Simulation summary

Compound & Symmetry & System & Method & Remark & Result & expt. \\
\hline
CuAl2-type Ta₂Ni & I4/mcm, no. 140 & +2% biaxial strain in the (100) plane, other dimensions held & EAM (force field) & - & frequency of the lowest Γ-point optical mode (negative values denote imaginary frequencies) 72.00 cm^-1 & - \\
CoNi₂RhAl₄ & Pmmm, no. 47 & - & vdW-DF-C09 & - & electronic density of states near the Fermi level (within about 0.2 eV) 0.518 states/eV per atom & - \\
Zr₂VC₃ & Immm, no. 71 & - & PBEsol & without LO-TO splitting & highest Γ-point phonon frequency 678 cm^-1 & - \\
palladium & - & +0.75% biaxial strain in the (111) plane & rMS-RPBEl & - & in-plane ρλ product 4.548 10⁻¹⁶ Ω m²; ρ0λ along c 4.004 10⁻¹⁶ Ω m²; strain-induced change in total energy 1.351 meV per atom; avg. in-plane stress (+ = tension) 1.886 GPa & - \\
Mo2CoP & Amm2 & - & r²SCAN & - & enthalpy of formation -0.2 eV/atom & - \\
Mg4HgSTe4 & R3m & - & PET-OMAD-S (machine-learned potential) & - & frequency of the lowest Γ-point optical mode (negative values denote imaginary frequencies) 16.50 cm^-1 & - \\
Ti₄CN₃ & I4/mmm, no. 139 & - & HSE06 & - & volume 9 Å³ per atom & - \\
Ga₄PAsSb₂ & Pmm2, no. 25 & - & PBEsol & - & frequency of the lowest Γ-point optical mode (negative values denote imaginary frequencies) 44.82 cm^-1 & - \\
strontium pyroniobate & C2/m, no. 12 & - & PBEsol & - & G_VRH 23.44 GPa; E_Hill 64.30 GPa; Poisson's ratio νH in the Hill approximation 0.371; polycrystalline longitudinal elastic wave velocity vl 5.309 km/s; transverse acoustic velocity vT in polycrystalline form 2.400 km/s & - \\
La4Pt2CuAg5 & Fmm2 & - & WC & - & electronic density of states near the Fermi level (within about 0.4 eV) 0.670 states/eV per atom & - \\
molybdenum & Fd-3m, no. 227 & - & r²SCAN & - & electronic density of states near the Fermi level (within about 0.2 eV) 1.356 states/eV per atom; ħω_p (directional average) 3.225 eV; ρ0λ averaged over transport directions 10.87 10⁻¹⁶ Ω m² & Mo (Im-3m): plasma energy 7.46 eV (Drude fit by eye to infrared optical constants), product of resistivity and mean free path 7.7 10⁻¹⁶ Ω m² (film, 295 K, by Fuchs' model, Fuchs-Sondheimer fit of resistivity against thickness) \\
InAl6Sb3As4 & C2/m & - & AM05 & doubtful: it includes the strain energy of another functional's geometry & enthalpy of formation -0.1 eV/atom & - \\
CuRh₂Zn & I-4m2, no. 119 & - & SevenNet-0 (machine-learned potential) & - & enthalpy of formation -0.1 eV/atom & - \\
NaInSe₂ & P-3m1, no. 164 & - & r²SCAN & - & enthalpy of formation -1.0 eV/atom & - \\
NaGeAs & P6₃mc, no. 186 & - & r²SCAN & - & conduction-band effective mass 0.25 mₑ & - \\
HfPtSSe₃ & P3m1, no. 156 & at 1.5 GPa & r²SCAN+rVV10 & - & a 3.678 Å; c 11.28 Å; mass density 8.078 g/cm³; ⟨dNN⟩ 2.539 Å; mean Pt-site bond distance (CN = 6) 2.499 Å & - \\